Computed values

- Ag2YInTe4 (P2221), 2 + 2 superlattice: DFT (LDA) average bond length from Y to its 4 closest atoms 2.895 Å
- GaSe (gallium selenide), sheet, two monolayers stacked with a 180° twist, selenium over hollow sites: LDA (VWN) calculated direct band gap 1.333 eV
- MnCoAs (F-43m, No. 216): PET-OMat-S (machine-learned potential) volume 14.0 Å³/atom
- 1T-TiSeS, SL with (m, n) = (1, 1): r2SCAN+D3(BJ) (remark: doubtful) density of states within about 0.4 eV of the Fermi energy 0.181 states/eV per atom
- YBiO2Cl2 (P21/m), 2 + 2 superlattice: DFT (LDA) volume 17.0 Å³/atom
- MnFe3Ni3Co (Amm2), 1 + 1 superlattice: MEAM (force field) maximum phonon frequency at Γ (simulation cell) 297.4 cm^-1
- TiWSe4 (P-6m2): r2SCAN+D3(BJ) density of states within about 0.4 eV of the Fermi energy 0.279 states/eV per atom
- Li2AgBi (F-43m, No. 216): DFT-PBEsol volume 19.0 Å³/atom [expt.: volume = 19.10 Å³/atom (diffraction)]